DFT results

Calculations on a (10-10)-oriented BaGa2Ni surface (R-3m, no. 166) (6.0 Å thick film) with WC yield a work function of 2.7 eV. With HSE06, we obtain for a (111)-oriented Fe surface (Fm-3m, no. 225) (7.9 Å thick film) (remark: doubtful) a work function of 4.8 eV. In experiments on Fe (Im-3m), the work function is 4.81 eV ((111) face). With PBEsol, we obtain for a (11-20)-oriented Co2NiRu surface (P-6m2, no. 187) (6.4 Å thick film) a work function of 4.6 eV. With LDA, we obtain for a (110)-oriented MgRhRuSi surface (F-43m, no. 216) (10.5 Å thick film) a work function of 4.6 eV. Calculations on the (100) surface of Zr2Al3 (Fdd2) (7.2 Å film) with N12 yield a work function of 3.6 eV. With PBEsol, we obtain for a (001)-oriented AlCu2 surface (Cmcm, no. 63) (10.6 Å thick film) a work function of 4.8 eV. Calculations on a (001)-oriented BiFeSc4 surface (C2/c, no. 15) (7.7 Å thick film) with r²SCAN+SOC yield a work function of 3.3 eV. With r2SCAN, we obtain for a (110)-oriented NbRuTa2 surface (Fm-3m, no. 225) (11.3 Å thick film) a work function of 4.5 eV. With LDA, we obtain for a (100)-oriented AgCuGe2La surface (I-4m2, no. 119) (4.3 Å thick film) a work function of 4.0 eV. Calculations on a two-dimensional structure of MoSeTe3V (C2/m, no. 12) (1 layer thick) with LDA (remark: doubtful) yield a work function of 5.4 eV. Calculations on a (100)-oriented Sc7Y3 surface (C2/m, no. 12) (8.3 Å thick film) with HSE06 yield a work function of 3.1 eV. With PBEsol, we obtain for a (001)-oriented AgLaZn2 surface (Pnma, no. 62) (5.1 Å thick film) a work function of 2.9 eV. With r²SCAN+SOC, we obtain for a (100)-oriented AgMoZr6 surface (C2/m, no. 12) (11.6 Å thick film) a work function of 3.9 eV. Calculations on a (100)-oriented Ag4Al5 surface (I4/mmm, no. 139) (4.3 Å thick film) with PBEsol yield a work function of 4.3 eV. Calculations on a (11-20)-oriented MoP4Ta2W surface (P-6m2, no. 187) (8.1 Å thick film) with HSE06 yield a work function of 4.4 eV. Calculations on a (100)-oriented AlSi2Zr2 surface (Immm, no. 71) (3.9 Å thick film) with LDA yield a work function of 4.6 eV. With PBEsol, we obtain for a (11-20)-oriented Al6NiRh3 surface (P3m1, no. 156) (4.1 Å thick film) a work function of 4.6 eV. Calculations on a (001)-oriented MnTe2 surface (Pa-3, no. 205) (6.3 Å thick film) with PBEsol yield a work function of 4.4 eV. With PBEsol, we obtain for the (100) surface of CaPdCuGa2 (I-4m2) (6.4 Å film) a work function of 3.9 eV. Calculations on the (10-10) surface of NbCrP (P-62m) (5.5 Å film) with PBEsol yield a work function of 4.2 eV. Calculations on a thin (100)-oriented layer of AuCaZn3 (with a thickness of about 8 Å) with PBEsol yield a work function of 3.7 eV. Calculations on a (11-20)-oriented ordered Hf0.75Ti0.25As surface (P3m1, no. 156) (9.3 Å thick film) with SOGGA yield a work function of 4.0 eV. With HSE06, we obtain for a (110)-oriented Pd3Sc2Zr surface (P4/mmm, no. 123) (4.6 Å thick film) a work function of 3.5 eV. Calculations on a thin (001)-oriented layer of NbRh (approx. thickness 11 Å, Zr instead of the outermost Nb) with HISS yield a work function of 4.2 eV. Calculations on a (10-10) film of Y3NiIn5 (about 13 Å thick (on the ordered crystal's own axes), with Ga for the outermost In) with PBEsol yield a work function of 3.6 eV. With LDA, we obtain for a thin (101)-oriented layer of AgPt4 (~10 Å thick ({531} of the parent cubic lattice), outermost Pt replaced by Pd) a work function of 5.2 eV. With HSEsol, we obtain for a (010)-oriented Pd5Te surface (C2/m, no. 12) (4.0 Å thick film) a work function of 4.8 eV. Calculations on a (100)-oriented FeLaSi2 surface (Cmcm, no. 63) (4.1 Å thick film) with BEEF-vdW yield a work function of 3.5 eV. With PBEsol, we obtain for a (100)-oriented MoTa3W2 surface (P2/m, no. 10) (11.2 Å thick film) a work function of 3.9 eV. With HSE06, we obtain for a (100)-oriented AuBaIn3 surface (I4mm, no. 107) (9.5 Å thick film) a work function of 3.4 eV. With r2SCAN, we obtain for a (010)-oriented Ag3Al3Co2 surface (Cm, no. 8) (4.3 Å thick film) (remark: doubtful) a work function of 4.2 eV. With r2SCAN, we obtain for the (110) surface of rutile VO2 (P42/mnm) (6.4 Å film) a work function of 5.5 eV. Experiment gives VO2 (P21/c) a work function of 4.81 eV.